compound & space group & method & atomic volume [A^3/atom] & measured \\
\hline
Ho$_6$HfTa$_5$N$_{12}$ & No. 189 & r²SCAN & 12 & - \\
Fe$_3$O$_2$(O$_2$)$_3$ & No. 166 & r²SCAN & 11 & - \\
CaSe & F-43m & r²SCAN+rVV10 & 35 & - \\
Cd$_{16}$ZnBe$_7$O$_{24}$ & No. 6 & r²SCANh & 12 & - \\
chalcopyrite CuAlS2 & I-42d & HSEsol & 18 & volume = 18.57 Å³/atom (diffraction) \\
ordered GeTe$_{0.875}$Se$_{0.125}$ & No. 160 & r²SCAN+D4 & 27 & - \\
Ag$_2$SiSe$_2$S & No. 36 & HSE06+D3 & 22 & - \\
La$_3$NdO$_6$ & No. 148 & HSE & 18 & - \\
Ag$_2$SnTe$_3$ & No. 44 & r²SCAN+rVV10 & 33 & - \\
Er$_2$CoAl$_4$Ge$_2$ & No. 139 & r²SCAN & 18 & - \\
Lu$_2$MnZrO$_6$ & No. 14 & r²SCAN+U & 12 & - \\
Hf$_3$GeC$_2$ & No. 194 & r²SCAN & 15 & - \\
Ba$_2$Ni$_2$Zn & No. 166 & r²SCAN & 29 & - \\
CaBeSi$_2$N$_4$ & No. 82 & r²SCAN & 10 & - \\
Co$_4$Ni$_3$ & No. 166 & r²SCAN & 11 & - \\
ordered Ba$_{0.125}$Sr$_{0.875}$RhTeO$_6$ & No. 5 & r²SCAN & 14 & - \\
Sc2ON & R-3m & r²SCAN+rVV10 & 11 & - \\
Ca$_3$ZnAl$_4$O$_{10}$ & No. 29 & r²SCAN & 13 & - \\
K$_2$TiS$_3$ & No. 15 & r²SCAN+rVV10 & 26 & - \\
ordered Hf$_{0.5}$Zr$_{1.5}$C & No. 166 & r²SCAN & 17 & - \\
YPtSb & No. 216 & r²SCANh & 24 & volume = 23.05 Å³/atom (diffraction) \\
ZrTe$_3$ & No. 11 & rev-vdW-DF2 & 29 & volume = 28.95 Å³/atom (293 K, diffraction) \\
Hf$_5$ZrON$_4$ & No. 8 & r²SCAN & 13 & - \\
ThTaN$_3$ & No. 62 & HSE & 13 & - \\